compound & space group & case & functional & remark & result & expt. \\
\hline
InWO3 & Pm-3m & uniaxial strain ∥ [001]: +1.5% & PBE+rVV10L & - & calculated bandgap 0.00 eV & - \\
Ag5CuSn2 & P21/m & +2.4% [001] uniaxial strain, lateral dimensions fixed & r²SCAN & - & electronic DOS in a window of about ±0.4 eV centered on the Fermi energy 0.248 states/eV per atom & - \\
cubic CsPbI3 & - & - & HSE06@PBE & - & calculated bandgap 1.88 eV & - \\
ordered ZrS1.25Se0.75 & - & free-standing 2D crystal, in-plane strain: +0.8%, biaxial & GGA-PBEsol & - & nearest-neighbor distance averaged over all atoms 2.581 Å; thickness between the outermost atoms 3.262 Å; distance from sulfur to the closest atom in its first coordination shell 2.543 Å; d_max from S to its first coordination shell 2.561 Å & - \\
Ga6As5Sb & Cm & - & GFN1-xTB (tight binding) & - & B_0 56 GPa & - \\
TiSiO4 & Cmmm & - & r²SCAN & - & V/N 9.1 Å^3/atom & - \\
Na3In & Fm-3m & keeping the Na3Hg lattice & GGA-PBEsol & without LO-TO splitting & maximum zone-center phonon frequency (no LO-TO splitting) 154 1/cm & - \\
SnSi2O6 & C2 & - & rev-vdW-DF2 & - & V/N 13.8 Å^3/atom & - \\
ErV & P-6m2 & - & GGA-PBEsol & - & mass density 9.657 g/cc; nearest-neighbor distance averaged over all atoms 2.981 Å; unit cell dimension a 2.984 Å; c lattice constant 4.866 Å; average distance from the V site to its 12 nearest neighbors 2.982 Å & - \\
BaZr3O6 & R32 & - & LDA & - & V/N 13.3 Å^3/atom & - \\
Ba3SeTe2 & P-6m2 & - & GGA-PBEsol & - & single-crystal elastic constant C13 22.18 GPa; single-crystal elastic constant C33 65.46 GPa; single-crystal elastic constant C44 21.05 GPa & - \\
Tl2CdSnTe4 & I-42m & - & HSE06@PBE & - & calculated bandgap 0.92 eV & - \\
MoSTe & R3m & +3% (0001) biaxial strain & PET-OMAD-S+D3(BJ) (machine-learned potential) & without LO-TO splitting & maximum zone-center phonon frequency (no LO-TO splitting) 399 1/cm & - \\
InS & - & sheet & GGA-PBEsol & - & CBM depth below vacuum 4.51 eV & - \\
AuAg & R-3m & - & PBE+D3 & - & electronic DOS in a window of about ±0.4 eV centered on the Fermi energy 0.313 states/eV per atom & - \\
GeWSe4 & P2/m & - & rev-vdW-DF2 & - & V/N 22.5 Å^3/atom & - \\
Hf2W2AlC3 & P-3m1 & +3% (0001) biaxial strain & GGA-PBE & - & electronic DOS in a window of about ±0.4 eV centered on the Fermi energy 0.334 states/eV per atom; E(ε) − E(0) 30.00 meV atom⁻¹; avg. in-plane stress (+ = tension) 11.38 GPa & - \\
LiTaO3 & C2/c & -1% (100) biaxial strain & GGA-PBE & - & d_max from Li to its first coordination shell 2.216 Å; (100) out-of-plane strain 0.669 % & - \\
Tl2Cu2Cl3Br3 & Cm & - & SCAN & - & electronic DOS in a window of about ±0.2 eV centered on the Fermi energy 0.585 states/eV per atom & - \\
MoS2 & - & free-standing 2D crystal, in-plane strain: +4.5%, biaxial & PET-MAD-S 1.6 (machine-learned potential) & without LO-TO splitting & maximum zone-center phonon frequency (no LO-TO splitting) 417 1/cm & - \\
WZ InP & - & - & GFN1-xTB (tight binding) & - & arithmetic mean of the Voigt and Reuss shear moduli 25.39 GPa; Young's modulus (Voigt–Reuss–Hill average) 67.71 GPa; single-crystal elastic constant C11 103.2 GPa; single-crystal elastic constant C12 52.20 GPa; single-crystal elastic constant C13 43.24 GPa; single-crystal elastic constant C33 126.8 GPa & InP (F-43m): Young's modulus = 89 GPa; InP (zincblende, F-43m): shear modulus = 36.5 GPa (isotropic polycrystal average) \\
Se & P3121 & under 1.5 GPa & PBE+D3(BJ) & - & V/N 23.2 Å^3/atom & Se (P3121) at ambient pressure: volume = 26.10 Å³/atom (diffraction) \\
antiperovskite Mn3AlC & Pm-3m & on the lattice of Mn3GaC & r²SCAN+rVV10 & - & net spin moment 1.88 Bohr magnetons per atom & unstrained Mn3AlC (Pm-3m): saturation moment per atom = 0.726 μB (powder, 77 K, Faraday balance) \\
NaLaHf2O6 & P4/mmm & - & PBE0@PBE & - & calculated minimum direct band gap 6.297 eV & - \\
In4Ga3P7 & R3m & - & PBE+D3(BJ) & doubtful: it includes the strain energy of another functional's geometry & formation energy from the elements -0.29 eV atom⁻¹ & - \\
Sn4Ge2Se3Te3 & P2/m & under 4 GPa & rVV10 & - & V/N 27.5 Å^3/atom & - \\
YGa2AlAs4 & Pm & - & MACE-MPA-0 (machine-learned potential) & - & formation energy from the elements -0.47 eV atom⁻¹ & - \\
AgCdN & P63/mmc & - & PET-OMat-S (machine-learned potential) & - & V/N 16.5 Å^3/atom & - \\
ordered ZnS0.5Te0.5 & R3m & - & r²SCAN & - & lowest q = 0 optical phonon frequency ν_opt (minus sign if imaginary) 54.84 1/cm & - \\
InAl5As6 & Pmm2 & - & PET-MAD-S 1.6 (machine-learned potential) & - & arithmetic mean of the Voigt and Reuss shear moduli 36.99 GPa; Young's modulus (Voigt–Reuss–Hill average) 93.38 GPa; Voigt-Reuss-Hill Poisson ratio ν_VRH 0.262; Vickers hardness (empirical model) 5.586 GPa; longitudinal sound velocity v_l (polycrystalline) 5.306 km s⁻¹; transverse elastic wave velocity in the polycrystal 3.013 km s⁻¹ & - \\
CsW3Cl9 & P-3 & +1.6% (0001) biaxial strain & r²SCAN & doubtful: the average over energy may be far from the value at the Fermi level itself, and can even change the other way & electronic DOS in a window of about ±0.4 eV centered on the Fermi energy 0.356 states/eV per atom & - \\
Sr2ZnTeO6 & C2/m & +1.5% biaxial strain in the (001) plane & PET-MAD-S 1.6+D3(BJ) (machine-learned potential) & - & V/N 12.7 Å^3/atom & - \\